Crystal  Symmetry  Case  experiment  Method  Remark  Calculated band-gap energy [eV]
Ca1 Fe2 Hf1 O6  R3  -  -  r²SCAN+rVV10  not the ground state  0.93
Nb4 Ru1  R-3m  -  -  HISS  -  0.00
C1 Ti4  I41/amd  -  -  r2SCAN  -  0.00
B2 Cr3 V1  Fmm2  +0.8% axial strain in the [001] direction  -  HSE06  -  0.00
Al1 Mg5 Pd1  P4/mmm  lattice fixed to that of Mg5PdIn  -  r²SCAN+SOC  -  0.00
defect stannite zinc gallium selenide  -  -  band gap = 2.32 eV (defective stannite, single crystal, 298 K, optical absorption)  MGGAC  -  2.36
GaS  R3m  +3% biaxial strain in the (0001) plane, other dimensions held  GaS (3-layer polytype, R3m): band gap = 2.53 eV (nanostructure, optical)  HSE06+D3(BJ)  -  2.09
Hf3 S4 Se2  P31m  -  -  LDA  -  0.44